Calculations on Ni5HfO10B2 (Pnma) with r2SCAN+U yield a maximum local magnetic moment of 1.70 Bohr magnetons, a μ_0M_s of 0.00 T and an energy gain of the FM state over the most stable alternative spin configuration of -16 meV per magnetic atom.

Calculations on Zn2FeAl3O8 (R-3m) with DFT (r2SCAN) yield a maximum local magnetic moment of 3.93 Bohr magnetons, a μ_0M_s of 0.00 T and an energy gain of the FM state over the most stable alternative spin configuration of -19 meV per magnetic atom.

With r2SCAN+rVV10, we obtain for Sr5Ge2Bi (I4/mcm) (remark: the magnetic order is undecided) a maximum local magnetic moment of 0.05 Bohr magnetons, a μ_0M_s of 0.04 T and an absolute value of the spin polarization at E_F of 41 %.

Calculations on AlMoRu2 (Fm-3m) with DFT (r2SCAN) yield a maximum local magnetic moment of 0.43 Bohr magnetons, a μ_0M_s of 0.00 T, an absolute value of the spin polarization at E_F of 0.00 % and an energy gain of the FM state over the most stable alternative spin configuration of -7 meV per magnetic atom.

Experiment gives NaNiO2 (C2/m) an ordered moment of 1 μB (monoclinic Jahn-Teller distorted layered structure, powder, for Ni, neutron diffraction). Calculations on monoclinic sodium nickelate with r2SCAN+U yield a maximum local magnetic moment of 0.99 Bohr magnetons, a μ_0M_s of 0.00 T and an energy gain of the FM state over the most stable alternative spin configuration of -4.3 meV per magnetic atom.

With DFT (r2SCAN), we obtain for NpK2O4 (I4/mmm) a maximum local magnetic moment of 0.93 Bohr magnetons, a μ_0M_s of 0.00 T and an energy gain of the FM state over the most stable alternative spin configuration of -13 meV per magnetic atom.

Measurements on EuTiO3 (perovskite, slightly tetragonal at low temperature, I4/mcm) find a saturation moment per atom of 1.346 μB (powder, SQUID magnetometry). With r2SCAN+rVV10, we obtain for perovskite ETO (Pm-3m) a maximum local magnetic moment of 6.67 Bohr magnetons, a μ_0M_s of 0.00 T, an absolute value of the spin polarization at E_F of 0.00 % and an energy gain of the FM state over the most stable alternative spin configuration of -4 meV per magnetic atom.

Calculations on Sn3CuTi5 (P6_3/mcm) with DFT (r2SCAN) yield a maximum local magnetic moment of 0.65 Bohr magnetons, a μ_0M_s of 0.17 T, an absolute value of the spin polarization at E_F of 9 % and an energy gain of the FM state over the most stable alternative spin configuration of 17 meV per magnetic atom.

Experiment gives MgFe2O4 (Fd-3m) an ordered moment of 3.89 μB (spinel, for Fe, Fe3+ on tetrahedral A site, 14 mol% Mg on A sites, neutron diffraction) and a saturation magnetisation of 0.14 T (298 K). With hybrid DFT (HSE06), we obtain for MgFe2O4 (Fd-3m) a maximum local magnetic moment of 4.07 Bohr magnetons and a μ_0M_s of 1.55 T.

With DFT (r2SCAN), we obtain for NbMn2Pd9 (P4/mmm) (remark: the magnetic order is undecided) a maximum local magnetic moment of 4.21 Bohr magnetons, a μ_0M_s of 0.00 T, an absolute value of the spin polarization at E_F of 0.00 % and an energy gain of the FM state over the most stable alternative spin configuration of -2 meV per magnetic atom.

Calculations on Mn2FeCo (F-43m) with DFT (r2SCAN) (remark: the magnetic order is undecided) yield a maximum local magnetic moment of 3.60 Bohr magnetons, a μ_0M_s of 1.00 T, an absolute value of the spin polarization at E_F of 26 % and an energy gain of the FM state over the most stable alternative spin configuration of -28 meV per magnetic atom.

Calculations on Ba3Fe2O6 (I4/mmm) with r2SCAN+rVV10 yield a maximum local magnetic moment of 3.56 Bohr magnetons, a μ_0M_s of 0.00 T and an energy gain of the FM state over the most stable alternative spin configuration of -230 meV per magnetic atom.

With DFT (r2SCAN), we obtain for BaFeIrAs2 (I-4m2) a maximum local magnetic moment of 2.87 Bohr magnetons, a μ_0M_s of 0.00 T, an absolute value of the spin polarization at E_F of 0.00 % and an energy gain of the FM state over the most stable alternative spin configuration of -230 meV per magnetic atom.

With hybrid DFT (HSE06), we obtain for MnZnPb2O6 (R3) a maximum local magnetic moment of 4.20 Bohr magnetons and a μ_0M_s of 0.46 T.

Calculations on Ag3Sb4Te8 (P2/m) with r2SCAN+rVV10 yield a maximum local magnetic moment of 0.15 Bohr magnetons, a μ_0M_s of 0.00 T and an absolute value of the spin polarization at E_F of 31 %.

Calculations on triclinic nickel metavanadate with hybrid DFT (HSE06) (remark: the magnetic order is undecided) yield a maximum local magnetic moment of 1.70 Bohr magnetons, a μ_0M_s of 0.00 T and an energy gain of the FM state over the most stable alternative spin configuration of -1 meV per magnetic atom.

With r2SCAN+U, we obtain for Mn2FeWO6 (P1) a maximum local magnetic moment of 4.17 Bohr magnetons, a μ_0M_s of 0.00 T and an energy gain of the FM state over the most stable alternative spin configuration of -27 meV per magnetic atom.

With DFT (r2SCAN), we obtain for Pt2NiLiO6 (C2/m) (remark: the magnetic order is undecided) a maximum local magnetic moment of 0.90 Bohr magnetons, a μ_0M_s of 0.00 T and an energy gain of the FM state over the most stable alternative spin configuration of 0.0 meV per magnetic atom.

Calculations on black dioptase (CuSiO3) (R-3) with r2SCAN+U+rVV10 yield a maximum local magnetic moment of 0.71 Bohr magnetons, a μ_0M_s of 0.00 T and an energy gain of the FM state over the most stable alternative spin configuration of -14 meV per magnetic atom.

With r2SCAN+U+rVV10, we obtain for Sr2MnSi2O7 (P-421m) a maximum local magnetic moment of 4.04 Bohr magnetons, a μ_0M_s of 0.00 T and an energy gain of the FM state over the most stable alternative spin configuration of -2 meV per magnetic atom.

With r2SCAN+rVV10, we obtain for Eu2Br5 (P2_1/m) (remark: the magnetic order is undecided) a maximum local magnetic moment of 6.53 Bohr magnetons, a μ_0M_s of 0.69 T, an absolute value of the spin polarization at E_F of 100 % and an energy gain of the FM state over the most stable alternative spin configuration of 1 meV per magnetic atom.

Calculations on Cr7PtMn16O32 (P-1) with hybrid DFT (HSE06) (remark: the magnetic order is undecided) yield a maximum local magnetic moment of 4.11 Bohr magnetons, a μ_0M_s of 0.08 T and an energy gain of the FM state over the most stable alternative spin configuration of -35.3 meV per magnetic atom.

With r2SCAN+rVV10, we obtain for In24CoSi11S36 (P1) (remark: the magnetic order is undecided) a maximum local magnetic moment of 2.30 Bohr magnetons, a μ_0M_s of 0.02 T and an energy gain of the FM state over the most stable alternative spin configuration of -1 meV per magnetic atom.

Calculations on Ca2FeAlO5 (Ima2) with DFT (r2SCAN) yield a maximum local magnetic moment of 3.76 Bohr magnetons, a μ_0M_s of 0.00 T and an energy gain of the FM state over the most stable alternative spin configuration of -230 meV per magnetic atom.

With DFT (r2SCAN), we obtain for NbMnPd6 (P4/mmm) (remark: the magnetic order is undecided) a maximum local magnetic moment of 4.28 Bohr magnetons, a μ_0M_s of 0.45 T, an absolute value of the spin polarization at E_F of 16 % and an energy gain of the FM state over the most stable alternative spin configuration of 2 meV per magnetic atom.

Calculations on Sn7CrBa24O40 (I-4) with DFT (r2SCAN) (remark: the magnetic order is undecided) yield a maximum local magnetic moment of 1.47 Bohr magnetons, a μ_0M_s of 0.02 T and an energy gain of the FM state over the most stable alternative spin configuration of 0.0 meV per magnetic atom.

With DFT (r2SCAN), we obtain for UY5N6 (C2/m) (remark: the magnetic order is undecided) a maximum local magnetic moment of 0.91 Bohr magnetons, a μ_0M_s of 0.07 T, an absolute value of the spin polarization at E_F of 12 % and an energy gain of the FM state over the most stable alternative spin configuration of 1 meV per magnetic atom.

With DFT (r2SCAN), we obtain for Pd12Au3Sb (P4/mmm) (remark: the magnetic order is undecided) a maximum local magnetic moment of 0.20 Bohr magnetons, a μ_0M_s of 0.05 T, an absolute value of the spin polarization at E_F of 14 % and an energy gain of the FM state over the most stable alternative spin configuration of 0.0 meV per magnetic atom.

With DFT (r2SCAN), we obtain for Cu16Ni47Y (I4/mmm) (remark: the magnetic order is undecided) a maximum local magnetic moment of 0.67 Bohr magnetons, a μ_0M_s of 0.42 T and an absolute value of the spin polarization at E_F of 56 %.

Calculations on Nb4Ta4Ti (I4/mmm) with r2SCAN+rVV10 yield a maximum local magnetic moment of 0.56 Bohr magnetons, a μ_0M_s of 0.00 T, an absolute value of the spin polarization at E_F of 0.00 % and an energy gain of the FM state over the most stable alternative spin configuration of -10 meV per magnetic atom.

Calculations on Co(ClO4)2 (cobalt perchlorate) (R-3) with DFT (r2SCAN) (remark: the magnetic order is undecided) yield a maximum local magnetic moment of 2.60 Bohr magnetons, a μ_0M_s of 0.24 T and an energy gain of the FM state over the most stable alternative spin configuration of 0.0 meV per magnetic atom.

With revTPSS, we obtain for NiV12 (R-3m) a maximum local magnetic moment of 0.38 Bohr magnetons, a μ_0M_s of 0.07 T, an absolute value of the spin polarization at E_F of 16 % and an energy gain of the FM state over the most stable alternative spin configuration of 10 meV per magnetic atom.